Simulation summary

Crystal; Symmetry; System; Method; Result; measured
HfMoN₂O₂; C2/m, #12; (110) surface, 11.2 Å thick; r2SCAN; EA 4.46 eV; -
BiSb₃Se₃Te₃; Pm, #6; two-dimensional crystal, 2L; PBE+D3; calculated band gap Eg 0.39 eV; -
BaSnF4; P4/nmm; sheet, 1 layer; HSE06@PBE; EA 1.21 eV; -
hexagonal La2O3; P-3m1; (0001) surface, 12.1 Å film; LDA; calculated band gap Eg 3.95 eV; bulk La2O3 (P-3m1): band gap = 5.4 eV (single crystal, optical absorption edge)